B2 potassium chloride
functional: DFT (PBE)
lattice constant a: 3.821 Å
density: 2.219 g/cm³
mean distance to the nearest neighbour: 3.309 Å
shortest distance between two atoms: 3.309 Å
observed: KCl (phase not stated): density 2.038 g/cm³ (single crystal, 4 K)

GaTeCl in Pnnm, sheet, 2 layers
functional: HSE06+D3(BJ)-ATM
calculated smallest direct gap: 3.280 eV

ScSnSe2I in I-4m2, #119, (100) surface, 6.8 Å thick film
functional: DFT (PBE)
electron affinity: 4.63 eV

BN in F-43m, (110) surface, 8.9 Å film
functional: HSE06 hybrid DFT
electron affinity: 3.85 eV
observed: BN (cubic, F-43m): electron affinity -0.3 eV

Hf2Ta3 in C2/m, #12, (100) surface, 13.8 Å thick film
functional: PET-OMAD-S (machine-learned potential)
surface energy: 1.88 J/m²

TiIrSi2 in P21/m, #11, (001) surface, 6.0 Å thick film
functional: DFT-LDA
remark: doubtful: it includes the strain energy of another functional's geometry
surface energy: 2.41 J/m²

LiNbO3-type lithium tantalate
functional: WC
calculated smallest direct gap: 3.662 eV
observed: smallest direct gap 4.9 eV (298 K)

BAlNP in R3m, #160, (11-20) surface, 9.5 Å thick film
functional: WC
remark: doubtful: it includes the strain energy of another functional's geometry
surface energy: 1.61 J/m²

NbMo3S4Se4 in Pm, #6
functional: r²SCAN+D3(BJ)
density of states within about 0.4 eV of the Fermi level: 0.297 states/eV per atom

CuPt-ordered InGaP2 in R3m, (11-20) surface, 6.0 Å film
functional: PET-OMat-S (machine-learned potential)
surface energy: 0.64 J/m²

Si3Ge2Sn in P3m1, #156
functional: DFT (PBEsol)
calculated gap between filled and empty levels: 0.000 eV

SnGeSi2O8 in P-1, #2
functional: DFT (PBE)
hole mass (harmonic mean over directions): 1.485 m_e
energy of mixing from GeSiO4 and SnSiO4 in the P21/c structure: 18.19 meV/atom

lanthanum yttrium oxide in P3m1, #156, Vac(O)⁰ (4-fold site), 30-atom supercell
functional: HSE06@PBE
calculated widest gap near the Fermi level: 3.973 eV
calculated gap between filled and empty levels: 1.376 eV

AlB3P4 in P-43m, #215
functional: LAK
volume: 14.0 Å³ per atom

Ca3SiO in Imma
functional: DFT (PBEsol)
volume: 20.3 Å³ per atom
observed: Ca3SiO (Pnma): volume 20.98 Å³/atom (diffraction)

Ni20B6Sn3 in Fm-3m, #225, Vac(Ni)⁰ (14-fold site), 29-atom supercell
functional: DFT-LDA
remark: doubtful
net spin moment of the cell: 0.000 μB

scandium tantalate in C2/m, #12
functional: DFT (PBEsol)
formation energy: -3.26 eV per atom

MnNbBr6 in P-31m, #162
functional: rev-vdW-DF2
lattice constant a: 6.574 Å
lattice constant c: 6.106 Å

CuPt-ordered InP0.5As0.5 in R3m, #160, (11-20) surface, 4.2 Å thick film
functional: DFT (PBE)
electron affinity: 3.58 eV

Zr2Sn2S5Se3 in Cm, #8, Vac(S)⁰ (site 3 of 3), 24-atom simulation cell, with respect to the elemental phases
functional: r2SCAN meta-GGA
remark: doubtful
formation energy: 1.61 eV

BaZn2P2 in I4/mmm, #139, (100) surface, 4.0 Å thick film
functional: DFT (PBEsol)
ionization energy: 3.44 eV
observed: BaZn2P2 (I4/mmm): ionisation energy 4.9 eV (powder, photoelectron yield spectroscopy)

NiCuAl2 in P4/mmm
functional: DFT (PBE)
density of states within about 0.4 eV of the Fermi level: 0.233 states/eV per atom

InGa2AlSb2As2 in Cm, #8
functional: DFT (PBEsol)
remark: doubtful: it includes the strain energy of another functional's geometry
energy of mixing from InGa2AlSb4 and InGa2AlAs4 in the Cm structure: 19.27 meV/atom

Hf3Ge2 in P4/mbm, #127, (100) surface, 3.5 Å thick film
functional: PET-OMat-S (machine-learned potential)
surface energy: 2.08 J/m²

ordered Ga0.8Al0.2As in Cm, #8, (010) surface, 4.0 Å thick film
functional: HSE06@PBE
calculated smallest direct gap: 2.455 eV
observed: Ga0.8Al0.2As (alloy, F-43m): band gap 1.76 eV (film, low temperature, -400 mV bias, photocurrent onset)

zinc-blende GaAs in F-43m
functional: HSE06 hybrid DFT
calculated band gap: 1.02 eV
observed: band gap 1.4 eV (cubic, 298 K)

Bi2Sb2STe5 in Pm, sheet, 2 layers
functional: DFT-LDA
calculated band gap: 0.41 eV

SnCSi6 in Pm, #6
functional: MACE-MPA-0 (machine-learned potential)
formation energy: 0.18 eV per atom

SnSSe in Cm, #8, 2D sheet, 1-layer slab
functional: HSE06 hybrid DFT
remark: doubtful
ionization energy: 6.64 eV

Pb2ZrTiO6 in P4mm, P substituting for O (next to 1 Zr), 8.33% P
functional: DFT (PBE)
remark: doubtful: the moment doesn't fit the electron count, so bands are partly filled on this k-mesh
net spin moment of the cell: 0.749 μB
largest spin moment on one atom: 0.180 μB

Ca2Y2CAs2 in P-6m2, #187, (11-20) surface, 10.4 Å thick film
functional: DFT (PBEsol)
remark: doubtful
density of states within about 0.2 eV of the Fermi level: 0.166 states/eV per atom

GaAlNAs in R3m, #160, Vac(Ga)⁰, 28-atom simulation cell, with respect to the elemental phases
functional: DFT-LDA
remark: doubtful: it includes the strain energy of another functional's geometry
formation energy: 0.16 eV